tetragonal Rh$_5$BeGa$_4$ in P4/mmm was studied in r2SCAN, where its V/N equals 12.9 A^3/atom.

orthorhombic V$_3$PtB$_4$ in Pmmm was studied in r2SCAN, where its V/N equals 9.4 A^3/atom.

Within r²SCAN+rVV10, rhombohedral Sn$_2$Ge$_4$Te$_7$ in R$\bar{3}$m is found to have a V/N of 28.8 A^3/atom.

Y4RuPd2 in R-3m was studied in r2SCAN, where its V/N equals 23.5 A^3/atom.

CsRb2BP2 in C2/c was studied in r²SCAN+rVV10, where its V/N equals 33.2 A^3/atom.

Within r2SCAN, cubic ZnPt(CN)$_6$ in Fm$\bar{3}$m is found to have a V/N of 21.1 A^3/atom.

orthorhombic ClF$_3$ in Pnma was studied in r²SCAN+rVV10, where its V/N equals 13.8 A^3/atom. In experiments on ClF3 (P21/c), the volume is 16.09 Å³/atom (diffraction).

orthorhombic Ca$_3$ZnO$_4$ in Cmmm was studied in r2SCAN, where its V/N equals 12.7 A^3/atom.

orthorhombic La$_3$Au$_4$Ga$_4$ in Immm was studied in r2SCAN, where its V/N equals 22.9 A^3/atom.

SrReO4F in C2/m was studied in r2SCAN, where its V/N equals 19.6 A^3/atom.

Within r2SCAN, hexagonal CaPdPb in P$\bar{6}$2m is found to have a V/N of 23.2 A^3/atom. In the lab, it shows a volume of 23.00 Å³/atom (diffraction).

Within r²SCAN+rVV10, C22H22MnN8O6S2 in P-1 is found to have a V/N of 10.4 A^3/atom.

monoclinic C$_4$H$_8$N$_6$ in P2$_1$/c was studied in r²SCAN+rVV10, where its V/N equals 8.8 A^3/atom. Experiment gives it a volume of 9.19 Å³/atom (93 K, diffraction).

orthorhombic Sc$_6$NiAg$_2$ in Amm2 was studied in r2SCAN, where its V/N equals 21.1 A^3/atom.

Within r2SCAN, CrMnFe2 in F-43m is found to have a V/N of 12.4 A^3/atom.

Within r²SCAN+U, rhombohedral Mg$_3$Ni$_5$O$_8$ in R$\bar{3}$m is found to have a V/N of 9.2 A^3/atom.